DFT results

According to r²SCAN, TiGe2O6 (space group Cmmm) has a ΔH_f of -2.3 eV atom⁻¹.

At the r²SCAN level, Zr13Ni3Cu17Al (space group P1) shows a ΔH_f of -0.2 eV atom⁻¹.

At the r²SCAN level, NaAl(CO3)2 (space group R-3) shows a ΔH_f of -2.1 eV atom⁻¹.

According to r2SCAN+rVV10, K2PdH3 (space group P4/mmm) has a ΔH_f of -0.3 eV atom⁻¹.

According to r²SCAN, Pd2AlGe (space group Fm-3m) has a ΔH_f of -0.5 eV atom⁻¹.

According to r²SCAN, RbK2LuV2O8 (space group P-3m1) has a ΔH_f of -2.8 eV atom⁻¹.

According to r²SCAN, NiRhIr6 (space group Fm-3m) has a ΔH_f of 0.0 eV atom⁻¹.

According to r²SCAN, strontium trisulfide (SrS3) (space group Pmmn) has a ΔH_f of -1.1 eV atom⁻¹.

According to r2SCAN+rVV10, half-Heusler ZrPdBi has a ΔH_f of -0.5 eV atom⁻¹.

At the r²SCAN level, BeZnSi (space group F-43m) shows a ΔH_f of 0.2 eV atom⁻¹.

According to r²SCAN, MgIn2Br4 (space group Fd-3m) has a ΔH_f of -1.1 eV atom⁻¹.

According to LDA, SnTa2MoS6 (space group P-6m2) has a ΔH_f of -1.0 eV atom⁻¹.

According to r²SCAN, LaGaN2 (space group I-42d) has a ΔH_f of -1.0 eV atom⁻¹.

According to r2SCAN+rVV10, NaAlSiO4 (space group P1) (no spin) has a ΔH_f of -3.0 eV atom⁻¹. In experiments on NaAlSiO4 (phase not stated), the formation enthalpy is -2092.8 kJ/mol (298 K).

According to r2SCAN+rVV10, K5Sb2Br (space group I4/mcm) has a ΔH_f of -0.9 eV atom⁻¹.

At the r²SCAN level, lithium nitridotungstate (Li6WN4) (space group P4_2/nmc) shows a ΔH_f of -0.9 eV atom⁻¹.

At the r²SCAN level, NbSe2 (space group Fd-3m) shows a ΔH_f of -0.9 eV atom⁻¹.

According to r²SCAN, tetragonal thallium indium selenide (space group I4/mcm) has a ΔH_f of -0.7 eV atom⁻¹.

At the r²SCAN level, Li9MgB9 (space group Cm) shows a ΔH_f of -0.2 eV atom⁻¹.

According to HSE06, Cs2CuScCl6 (space group I4/mmm) (spin polarisation off) has a ΔH_f of -1.9 eV atom⁻¹.

According to r2SCAN+rVV10, BaCaBi2 (space group P2_1/m) has a ΔH_f of -0.9 eV atom⁻¹.

At the r2SCAN+rVV10 level, LiBrCl2 (space group C2/m) shows a ΔH_f of -1.1 eV atom⁻¹.

According to r²SCAN, diniobium pentoxide (Nb2O5) (space group Imm2) (spin polarisation off) has a ΔH_f of -2.8 eV atom⁻¹. In the lab, Nb2O5 (phase not stated) shows a formation enthalpy of -1900.8 kJ/mol, or -2.8144 eV/atom (298 K).

According to r²SCAN, AcTh2BiSb2 (space group P-3m1) has a ΔH_f of -1.1 eV atom⁻¹.

According to r2SCAN+rVV10, CrB-type strontium monosilicide has a ΔH_f of -0.6 eV atom⁻¹. When it is measured, the formation enthalpy is -103.4 kJ/mol (powder, 298 K, Knudsen effusion mass spectrometry and weight loss).

According to r2SCAN+rVV10, KBiP2S6 (space group Pc) has a ΔH_f of -0.6 eV atom⁻¹.

According to r²SCAN, barium boride (BaB6) (space group Pm-3m) has a ΔH_f of -0.5 eV atom⁻¹. In experiments on BaB6 (Pm-3m), the formation enthalpy is -79.6 kcal/mol (298 K).

According to r²SCAN, CdZnSi2O6 (space group P2_1/c) has a ΔH_f of -2.4 eV atom⁻¹.

According to r²SCAN, Ti4Mo2HgIn (space group Pmmm) has a ΔH_f of 0.0 eV atom⁻¹.

At the r²SCAN level, SrCuPH (space group P4/nmm) shows a ΔH_f of -0.7 eV atom⁻¹.

According to r²SCAN, vacancy-ordered double perovskite Cs2SnBr6 (space group Fm-3m) has a ΔH_f of -1.4 eV atom⁻¹.

At the r²SCAN level, HfAuSn (space group P63mc) shows a ΔH_f of -0.3 eV atom⁻¹.